Calculated properties

With PBE, we obtain for AgIn (P6̄m2) (+4.5% biaxial strain in the (0001) plane) (remark: doubtful) an elastic strain energy of 16.39 meV per atom.
Calculations on AgAl (R3̄m) with LDA (remark: doubtful) yield a mean Fermi speed of 8.592 10⁵ m/s.
Calculations on Pb2HfTiO6 (Pmm2) (-1.2% biaxial strain in the (100) plane) with r2SCAN yield a calculated minimum vertical band gap of 2.778 eV.
Calculations on InPN₂ (P3m1) with PBEsol yield a volume of 14.4 Å³ per atom.
With PBEsol, we obtain for NbZrGe₂O₈ (I4̄m2) a ΔEf of -2.33 eV atom⁻¹.
With WC, we obtain for Al₃PAsSb (P3m1) (+2% uniaxial strain along [11-20]) a calculated VBM–CBM gap of 0.39 eV.
Calculations on W₄SeTe₇ (Pm) (+1.12% shear strain between [001] and [010]) with LDA yield an electronic density of states near the Fermi level (within about 0.4 eV) of 0.291 states/eV per atom.
As measured, LiNbS2 (P63/mmc) at ambient pressure has a = 3.331, c = 12.9 Å (diffraction). Calculations on 2H-LiNbS₂ (P6₃/mmc) (at 2 GPa) with PBE yield a unit-cell edge length a of 3.350 angstrom, a c lattice constant of 12.77 angstrom, a mass per unit volume of 4.387 g/cm^3, an average distance from each atom to its closest neighbor of 2.501 angstrom, a shortest center-to-vertex distance in the Nb coordination polyhedron of 2.494 angstrom and a longest Nb–neighbour distance in the first coordination sphere of 2.494 angstrom.
Experimentally, unstrained AlAs (zinc blende, F-43m) has a highest zone-centre phonon of 363 cm⁻¹ (Raman). With MS2, we obtain for wurtzite AlAs (P63mc) (-3% biaxial strain in the (10-10) plane) (remark: without LO-TO splitting) a highest-frequency Γ mode without LO–TO splitting of 391 cm^-1.
Measurements on ZnSnP2 (I-42d) find a band gap of 1.45 eV (chalcopyrite). With HSE06, we obtain for chalcopyrite ZnSnP₂ (I4̄2d) a calculated VBM–CBM gap of 1.76 eV.
Experiment gives unstrained ZnS (8H, P63mc) a band gap of 3.83 eV. Calculations on 8H-ZnS (-1% biaxial strain in the (0001) plane) with HSE06@PBE yield a calculated minimum vertical band gap of 3.210 eV.
Calculations on Bi5As3 (R3m) (on the lattice of Sb5As3) with PBE yield an average distance from each atom to its closest neighbor of 2.842 angstrom and a mean radius of the first coordination shell around the bismuth site of 3.041 angstrom.
Experimentally, LiTaO3 (R3c) has a smallest direct gap of 4.9 eV (298 K). With HSE06@PBE, we obtain for ferroelectric LiTaO₃ a calculated minimum vertical band gap of 5.734 eV.
Calculations on MgGeN2 (P3m1) with PBE (remark: without LO-TO splitting) yield a highest-frequency Γ mode without LO–TO splitting of 796 cm^-1.
Experiment gives unstrained CdCl2 (R-3m) a volume of 24.94 Å³/atom (diffraction). Calculations on CdCl₂ (R3̄m) (+1% biaxial strain in the (0001) plane) with PBE+D3(BJ) yield a volume of 25.5 Å³ per atom.
With optB88-vdW, we obtain for NbWS₄ (Cm) an electronic density of states near the Fermi level (within about 0.2 eV) of 0.449 states/eV per atom.
With PBEsol, we obtain for Ti₂AgAl (P4/mmm) an electronic density of states near the Fermi level (within about 0.2 eV) of 1.114 states/eV per atom and a mean Fermi speed of 2.722 10⁵ m/s.
With PET-OMat-S (machine-learned potential), we obtain for MgBe2N2 (P-3m1) a softest optical mode frequency at q = 0 (negative if unstable) of 312.0 cm^-1.
With rev-vdW-DF2, we obtain for W₂SSeTe₂ (P3m1) (+3% biaxial strain in the (0001) plane) an elastic strain energy of 22.89 meV per atom and a mean in-plane stress σ∥ (positive = tensile) of 5.314 GPa.
Calculations on Ti3Fe5 (Im-3m) with r2SCAN (remark: doubtful) yield a total magnetic moment per atom of 0.74 μB/atom.
With PBE+D3(BJ), we obtain for ZrV₂SSe₅ (P3m1) (on the lattice of ZrSn2SSe5) an electronic density of states near the Fermi level (within about 0.2 eV) of 0.690 states/eV per atom, a spin polarization near the Fermi level of 82.93 % and a highest spin moment of any atom of 1.389 Bohr magnetons.
With PBEsol, we obtain for SrMnTiSe₄ (Imma) an electronic density of states near the Fermi level (within about 0.4 eV) of 0.271 states/eV per atom, a spin polarization near the Fermi level of 50.88 % and a highest spin moment of any atom of 4.064 Bohr magnetons.
Calculations on Mg₂SO (P4/mmm) (-1% biaxial strain in the (001) plane) with HSE06@PBE yield a calculated VBM–CBM gap of 4.68 eV.
With PBEsol, we obtain for Sr₂TiFeO₆ (Fm3̄m) a ΔEf of -2.68 eV atom⁻¹.
Calculations on MoO₂ (Fd3̄m) with LDA yield an electronic density of states near the Fermi level (within about 0.4 eV) of 0.649 states/eV per atom.
With PBEsol, we obtain for FePd (Pm3̄m) (remark: not the ground state) a volume of 13.5 Å³ per atom.
Calculations on InGa₅N₆ (Cm) (+3% uniaxial strain along [100], other dimensions held) with GLLB-SC yield a me* of 0.15 mₑ.
Calculations on beta-tridymite SiO₂ (+0.8% biaxial strain in the (10-10) plane) with r2SCAN yield a mean in-plane stress σ∥ (positive = tensile) of 1.966 GPa.
With LDA, we obtain for Mg2SiO4 (Fd-3m) (-2.4% uniaxial strain along [110]) an orientationally averaged effective hole mass (harmonic average) of 1.868 mₑ, an elastic strain energy of 5.369 meV per atom and a σ_uniaxial (tensile > 0) of -7.917 GPa.
With PBEsol, we obtain for spinel CdAl₂O₄ (Fd3̄m) (+0.8% uniaxial strain along [001]) an elastic strain energy of 0.213 meV per atom and a σ_uniaxial (tensile > 0) of 0.909 GPa.
Calculations on CdHg₂Zn₂Te₅ (Imm2) (+1.5% uniaxial strain along [100]) with r2SCAN yield a calculated minimum vertical band gap of 0.460 eV.
Calculations on AlNbO₄ (P4̄m2) with PET-OMAD-S (machine-learned potential) yield a softest optical mode frequency at q = 0 (negative if unstable) of -80.95 cm^-1.